First-principles data

At the HSE level, Cu1 Hf1 Ir1 (Cmcm) (-2.25% biaxial strain in the (010) plane, other dimensions held) shows a theoretical energy band gap of 0.00 eV.
According to BEEF-vdW, Al2 As2 Ga1 Sb1 (Imm2) (+3.6% biaxial strain in the (010) plane, other dimensions held) has a theoretical energy band gap of 0.36 eV.
Experiment gives K2 Pt1 S2 (Immm) a volume of 23.82 Å³/atom (diffraction). According to AM05, K2 Pt1 S2 (Immm) has a V/N of 24.2 Å³ per atom.
According to GGA-PBEsol, Ga2 Ir1 Lu1 Ru1 (I-4m2) has a lowest optical phonon frequency at Γ (imaginary shown as negative) of 31.93 1/cm.
At the SOGGA level, Pb4 Pd1 Pt1 (P4/mmm) shows a DOS near EF (about ±0.2 eV) of 0.502 states/eV per atom.
At the MS2 level, B1 Hf1 Ru3 (Pm-3m) shows a ΔHf of -0.46 eV per atom.
At the r²SCAN level, AlAsO4 (P2/c) shows an ε(0) of 11.4.
According to HISS, Li1 Zr5 (P4/mmm) has a lowest optical phonon frequency at Γ (imaginary shown as negative) of 54.86 1/cm.
According to LDA, N4 Nb2 Ta1 Ti1 (P3m1) has a DOS near EF (about ±0.2 eV) of 0.358 states/eV per atom.
In the lab, Cu3AsS4 (Pmn21) shows a volume of 18.27 Å³/atom (diffraction). According to HISS, Cu3AsS4 (P-43m) has a V/N of 18.2 Å³ per atom.
According to r²SCAN, Ge3 Mo1 Si1 W1 (Cm) (+1% uniaxial strain along [100], other dimensions held) has a lowest optical phonon frequency at Γ (imaginary shown as negative) of 120.6 1/cm.
According to r²SCAN, Cd1 F6 Si1 (R-3) has a lowest optical phonon frequency at Γ (imaginary shown as negative) of 122.8 1/cm, a direction-averaged optical dielectric constant of 2.113, a directionally averaged long-wavelength refractive index of 1.454 and an extraordinary minus ordinary refractive index of 0.008.